First-principles data

hcp Al, started as hcp / r²SCAN / atomic volume: 16 Å^3/atom; vs observed: Al (Fm-3m): volume 16.41 Å³/atom (diffraction)
Li2ZnO2 (P-3m1) / CHGNet 0.3.0 (machine-learned potential) / atomic volume: 9 Å^3/atom
ordered Si0.625Ge0.375 (P-43m) / PET-OMat-S (machine-learned potential) / atomic volume: 22 Å^3/atom
InSbPAs (Pmm2) / PBEsol / atomic volume: 22 Å^3/atom
L12 ScAl3 / r²SCAN / atomic volume: 17 Å^3/atom
MgZn2O3 (P63mc), at 12 GPa / r²SCAN / atomic volume: 11 Å^3/atom
Be2RuPt (P4/mmm), at 8 GPa / r2SCAN+rVV10 / atomic volume: 11 Å^3/atom
Hf3MoN4 (Pmn21) / PET-MAD-S 1.6 (machine-learned potential) / atomic volume: 11 Å^3/atom